DFT results

Calculations on zinc-blende CdTe in F-43m with PET-OMAD-S+D3(BJ) (machine-learned potential) yield a volume of 33.0 Å³ per atom. In the lab, it shows a volume of 34.01 Å³/atom (diffraction).
Calculations on ordered In0.25Ga0.75As in Amm2, No. 38 with PET-OMat-S (machine-learned potential) yield a volume of 25.3 Å³ per atom.
With EAM (force field), we obtain for Ni2Cu2Al3 in C2/m, No. 12 a volume of 14.0 Å³ per atom.
Calculations on TiSi in Cmmm with DFT-PBEsol yield a volume of 14.2 Å³ per atom.
Calculations on ordered Ga0.75Al0.25N in Cm, No. 8 with DFT-PBEsol yield a volume of 11.3 Å³ per atom.
Calculations on ScTaPbGe3 in C2, No. 5 with DFT-PBE yield a volume of 19.2 Å³ per atom.
With PET-OMAD-S (machine-learned potential), we obtain for Pt4InSb in C2/m, No. 12 a volume of 19.1 Å³ per atom.
Calculations on lithium osmate in R-3c, No. 167 with DFT-PBEsol yield a volume of 9.8 Å³ per atom.